{"formula": "VZr₄HfN₆", "sg": "P3m1", "xc": "PET-OMat-S (machine-learned potential)", "remark": "not the ground state", "K0 [GPa]": 238}
{"formula": "ordered K₀.₅Na₀.₅LiTe", "sg": "P4mm", "xc": "PET-MAD-S 1.6 (machine-learned potential)", "K0 [GPa]": 23}
{"formula": "TlYGeI₆", "sg": "P312", "xc": "SevenNet-l3i5 (machine-learned potential)", "K0 [GPa]": 12}
{"formula": "Ba4SbTe2Cl", "sg": "I4/mmm", "xc": "SevenNet-l3i5 (machine-learned potential)", "K0 [GPa]": 27}
{"formula": "CaSn2", "sg": "P-3m1", "xc": "optPBE-vdW", "K0 [GPa]": 36}
{"formula": "TiHfOS", "sg": "R3m", "xc": "PBEsol", "K0 [GPa]": 186}
{"formula": "ZnMnV", "sg": "I4mm", "xc": "HSE06", "K0 [GPa]": 174}
{"formula": "WB2", "sg": "Pmmn", "xc": "PBEsol", "K0 [GPa]": 324, "measured": "WB2 (P63/mmc): bulk modulus 349 GPa (powder, ultrasonic)"}
{"formula": "AuLiAg₆Pt₄", "sg": "I4/mmm", "xc": "MACE-MPA-0 (machine-learned potential)", "K0 [GPa]": 112}
{"formula": "Sn2HgO2Cl2", "sg": "C2/m", "xc": "LDA", "remark": "doubtful: it relaxed to a cell whose proportions differ from the given one's by over 8%", "K0 [GPa]": 40}
{"formula": "SnNa₂F₆", "sg": "P-31m", "xc": "SG4", "K0 [GPa]": 40}
{"formula": "ordered LaMg₀.₅Cd₀.₅", "sg": "P4/mmm", "xc": "HSE06", "K0 [GPa]": 38}
{"formula": "HgRbF", "sg": "P4/nmm", "xc": "PET-MAD-S 1.6 (machine-learned potential)", "K0 [GPa]": 21}
{"formula": "AgAlSeTe", "sg": "Cc", "xc": "MACE-MPA-0 (machine-learned potential)", "K0 [GPa]": 43}
{"formula": "Ga₄BAs₅", "sg": "R3m", "xc": "MACE-MPA-0 (machine-learned potential)", "K0 [GPa]": 71}
{"formula": "Co₄AlTi₃", "sg": "Im-3m", "xc": "PBEsol", "K0 [GPa]": 185}
{"formula": "Cu₂TaMg", "sg": "Pmmm", "xc": "HSE06", "K0 [GPa]": 111}
{"formula": "ordered AlP₀.₄As₀.₂Sb₀.₄", "sg": "I-4m2", "xc": "PET-MAD-S 1.6 (machine-learned potential)", "K0 [GPa]": 64}
{"formula": "NiW₂", "sg": "I4/mcm", "xc": "PBEsol", "K0 [GPa]": 313}
{"formula": "BaZnIn2Ge", "sg": "Imm2", "xc": "PET-OMat-S (machine-learned potential)", "K0 [GPa]": 37}
{"formula": "GaSnCsF₆", "sg": "P1", "xc": "CAM-B3LYP", "K0 [GPa]": 18}
{"formula": "Ba2GeI6", "sg": "R-3m", "xc": "rVV10", "K0 [GPa]": 15}
{"formula": "Li₂CaS₂", "sg": "P-3m1", "xc": "rev-vdW-DF2", "K0 [GPa]": 50}
{"formula": "InAlTe3", "sg": "Cmc21", "xc": "rVV10", "K0 [GPa]": 28}
{"formula": "PdNiSn4", "sg": "P4/mmm", "xc": "HSE06", "K0 [GPa]": 93}
{"formula": "InScTeS₅", "sg": "P1", "xc": "PBEsol", "K0 [GPa]": 16}
{"formula": "Mo₃Ti₃Ge₂Si", "sg": "P-62m", "xc": "PET-MAD-S 1.6 (machine-learned potential)", "K0 [GPa]": 168}
{"formula": "NbHfP", "sg": "P-62m", "xc": "PBEsol", "K0 [GPa]": 192}
{"formula": "Sb₂S₂Se", "sg": "R-3m", "xc": "LDA", "remark": "doubtful: it relaxed to a cell whose proportions differ from the given one's by over 8%", "K0 [GPa]": 52}
{"formula": "TaW3Mo4", "sg": "Pmmm", "xc": "HSE12s", "K0 [GPa]": 301}
{"formula": "HgPb₃Se₃Te", "sg": "R3m", "xc": "GFN1-xTB (tight binding)", "remark": "doubtful: the cell is unstable against strain in DFT", "K0 [GPa]": 86}
{"formula": "W₂Hf₃", "sg": "R-3m", "xc": "PET-OMAD-S (machine-learned potential)", "K0 [GPa]": 140}